At the PBE+SOC level, In4Al2PNSb4 (space group P-4m2) (1/1 superlattice) shows a D(E) averaged from about 0.4 eV below to about 0.4 eV above EF of 0.141 states/eV per atom.
At the LAK level, PtAg2Au2 (space group P2/m) (1/1 superlattice) shows a D(E) averaged from about 0.4 eV below to about 0.4 eV above EF of 0.322 states/eV per atom.
According to PBE, face-centered cubic Co has a D(E) averaged from about 0.4 eV below to about 0.4 eV above EF of 1.141 states/eV per atom, a spin polarization P close to the Fermi level of -69.38 %, a highest spin moment of any atom of 1.680 μB, a polarization-averaged intraband plasma energy of 7.444 eV and a directionally averaged resistivity–mean free path product of 4.582 10⁻¹⁶ Ω m². In experiments on Co (P63/mmc), the plasma energy is 3.97 eV (Drude fit by eye to infrared optical constants) and the product of resistivity and mean free path is 12.2 10⁻¹⁶ Ω m² (film, by Fuchs' model, Fuchs-Sondheimer fit of resistivity against thickness). In experiments on Co (cubic close-packed (fcc), nanocrystalline, Fm-3m), the ordered moment is 1.8 μB (film, 21.6 nm, for Co, 300 K, SQUID magnetometry).
At the PBEsol level, AuAgIn2 (space group Pmma) shows a D(E) averaged from about 0.4 eV below to about 0.4 eV above EF of 0.382 states/eV per atom.
According to MS2, TaHfVC2 (space group R3m) (remark: doubtful) has a D(E) averaged from about 0.4 eV below to about 0.4 eV above EF of 0.370 states/eV per atom.
According to LDA, PdNiTe2Se2 (space group P2/m) (1/1 superlattice) has a D(E) averaged from about 0.4 eV below to about 0.4 eV above EF of 0.481 states/eV per atom.
At the PBEsol level, Fe2PdPtNi4 (space group Pm) (2 + 2 superlattice) shows a D(E) averaged from about 0.4 eV below to about 0.4 eV above EF of 0.953 states/eV per atom, a spin polarization P close to the Fermi level of -56.24 % and a highest spin moment of any atom of 3.016 μB.
According to revPBE, BeFeNiSi (space group F-43m) has a D(E) averaged from about 0.4 eV below to about 0.4 eV above EF of 0.454 states/eV per atom.
At the PBE level, NbMoCr2Al2C2 (space group P3m1) (2 + 2 superlattice) (remark: doubtful: differences from other cells or methods may come from unequal k-meshes, smearings or other settings) shows a D(E) averaged from about 0.4 eV below to about 0.4 eV above EF of 0.668 states/eV per atom.
At the r2SCAN+D3(BJ) level, Zr2S2SeTe (space group Cm) shows a D(E) averaged from about 0.4 eV below to about 0.4 eV above EF of 0.185 states/eV per atom.
According to LAK, MnFe3Pt2Co2 (space group Amm2) has a D(E) averaged from about 0.4 eV below to about 0.4 eV above EF of 0.533 states/eV per atom, a spin polarization P close to the Fermi level of -51.70 % and a highest spin moment of any atom of 3.708 μB.
At the LDA+SOC level, TiNbMo2 (space group C2/m) shows a D(E) averaged from about 0.4 eV below to about 0.4 eV above EF of 1.042 states/eV per atom.
According to r2SCAN, Ga4PAsSb2 (space group Cm) has a D(E) averaged from about 0.4 eV below to about 0.4 eV above EF of 0.034 states/eV per atom.
At the PBEsol level, CoPt2Ni2 (space group R3m) shows a D(E) averaged from about 0.4 eV below to about 0.4 eV above EF of 1.296 states/eV per atom, a spin polarization P close to the Fermi level of -56.48 % and a highest spin moment of any atom of 1.831 μB.
At the PBE+D3(BJ) level, Li2CuHgSb2 (space group P3m1) (4 + 4 superlattice) shows a D(E) averaged from about 0.4 eV below to about 0.4 eV above EF of 0.303 states/eV per atom.
According to PBEsol, Hf3Zr3AlSn (space group R3) (1 + 1 superlattice) has a D(E) averaged from about 0.4 eV below to about 0.4 eV above EF of 1.145 states/eV per atom.